First-principles data

Crystal; Space group; Theory; Result; lab value
orthorhombic RbY(TeO3)2; Pnma; r²SCAN+D4; volume 18 Å³/atom; volume = 17.90 Å³/atom (298 K, diffraction)
triclinic CuWO4; P-1; B3LYP; formation energy -1.8 eV/atom; formation enthalpy = -1105 kJ/mol (298 K)
tetragonal Co2B; I4/mcm; DFT-HSE06; "lattice constant a 5.135 Å; lattice constant c 4.145 Å"; a = 5.015, c = 4.22 Å (tetragonal)
LiCrGe2O6 pyroxene; -; DFT-r2SCAN; "elastic constant C33 178 GPa; elastic constant C44 63.9 GPa; elastic constant C66 73.2 GPa"; -